| crystal | symmetry | system | theory | remark | theoretical VBM–CBM gap [eV] | observed |
|---|---|---|---|---|---|---|
| monoclinic NaLiMn$_{2}$S$_{4}$ | Pm, #6 | ε$_{biax}$ = -4.5% in the (001) plane, all other strains zero | GGA-PBE | - | 0.0 | - |
| orthorhombic Cd$_{2}$HgSTe$_{2}$ | Imm2, #44 | uniaxial [001] strain of +1.6%, laterally clamped | HSE | - | 0.6 | - |
| cubic Fe$_{3}$Si | Fm-3m, #225 | pressure: 10 GPa | WC | - | 0.0 | Fe3Si (Fm-3m) at ambient pressure: band gap 0 eV (metallic, no gap) |
| zinc-blende GeC | - | uniaxial [111] strain of +3.6%, laterally clamped | HSE06+D3(BJ)-ATM | - | 2.3 | - |
| NaCl-type TlBr | - | with the lattice vectors of TlCl | HSE06@PBE | - | 2.5 | unstrained TlBr (Pm-3m): band gap 2.7 eV |
| trigonal ordered ZnSe$_{0.5}$Te$_{0.5}$ | P3m1, #156 | pressure: 6 GPa | HSE06@PBE | - | 1.6 | ZnSe0.5Te0.5 (alloy, F-43m) at ambient pressure: band gap 2.3 eV |
| monoclinic W$_{3}$MoS$_{2}$Se$_{6}$ | Pm, #6 | +3% uniaxial strain parallel to [010] | optB88-vdW | - | 0.8 | - |
| Li2PbO3 | C2/c | - | HSE | - | 2.4 | - |
| orthorhombic ordered Hf$_{0.25}$Zr$_{0.75}$O$_{2}$ | C222, #21 | +1.5% isotropic strain within the (001) plane | r²SCAN | - | 4.6 | - |
| Sb2S3 | - | sheet, -0.5% biaxial strain in its plane | LDA | - | 0.7 | - |
| trigonal ordered Sc$_{0.25}$In$_{0.75}$N | P3m1, #156 | -0.8% isotropic strain within the (0001) plane | HSE | - | 1.6 | - |
| La2V2O9 | C2/m | - | WC | doubtful: the gap is so narrow that the bands may be crossed or inverted | 0.0 | - |
| WMo | Cmmm | +2% biaxial strain in the (001) plane, other dimensions held | LDA | - | 0.0 | - |
| trigonal ScGe$_{2}$SbTe$_{5}$ | P3m1, #156 | - | SCAN | - | 0.4 | - |
| 3R-MoS$_{2}$ | R3m, #160 | - | HSE06@PBE | - | 1.2 | - |
| trigonal ordered Mg$_{0.5}$Zn$_{0.5}$O | P3m1, #156 | +1.5% isotropic strain within the (0001) plane | HSE | - | 3.4 | Mg0.5Zn0.5O (alloy): band gap 4.5 eV (film, metastable solid solution) |
| tetragonal YSc$_{2}$InN$_{4}$ | I-4m2, #119 | -3% uniaxial strain parallel to [110] | GW (G0W0 from PBE) | - | 1.4 | - |
| Ba2ZrPbO6 | P4/mmm | +1% biaxial strain in the (110) plane | HSE06@PBE | doubtful: the step to a band edge, which was taken from another method's bands, may not hold here | 2.6 | - |
| SbP4TaO10 | Pc | -1.5% biaxial strain in the (010) plane, other dimensions held | HSE06+D3(BJ) | - | 2.6 | - |
| GeSi2O6 | C2 | - | PBEsol0 | - | 7.2 | - |
| La2ScLuO6 | Pm | - | GGA-PBEsol | - | 3.6 | - |
| monoclinic TaWMo$_{6}$ | Pm, #6 | - | TPSS | - | 0.0 | - |
| tetragonal KFe$_{2}$As$_{2}$ | I4/mmm, #139 | - | GGA-PBEsol | - | 0.0 | band gap 0 eV (a metal, no gap) |
| cubic Cs$_{2}$SnI$_{6}$ | Fm-3m, #225 | -2.25% uniaxial strain parallel to [111] | LDA | doubtful: the gap is so narrow that the bands may be crossed or inverted | 0.1 | - |
| cubic WRe | Pm-3m, #221 | pressure: 16 GPa | r²SCAN | - | 0.0 | - |
| orthorhombic TaSbO$_{5}$ | Cmcm, #63 | - | r²SCAN | - | 1.3 | - |
| SnGeSeTe | Pmn21 | -1% uniaxial strain along [001] | TASK | - | 0.7 | - |
| rutile FeF2 | P42/mnm | +1% biaxial strain in the (001) plane | PBE+D2 | - | 0.4 | - |
| cubic ordered Sn$_{0.125}$Si$_{0.875}$ | P-43m, #215 | - | HSE06@PBE | - | 0.7 | - |
| monoclinic Mo$_{2}$SSe$_{2}$Te | Pm, #6 | uniaxial [010] strain of -3%, laterally clamped | HSE06@PBE | - | 1.1 | - |
| CoPd3 | P4/mmm | at 16 GPa | r²SCAN | - | 0.0 | - |
| Sn5GeSi4 | Imm2 | -2% biaxial strain in the (001) plane | PW91 | - | 0.3 | - |